1. corundum-type diindium trioxide (R-3c), (0001) facet, film thickness 9.7 Å: DFT-HSE06 theoretical electronic band gap 2.87 eV; vs experiment: bulk In2O3 (rhombohedral (corundum-type), from the matched diffraction card and hexagonal indexing, R-3c): optical gap 3.08 eV (powder, UV-visible absorption)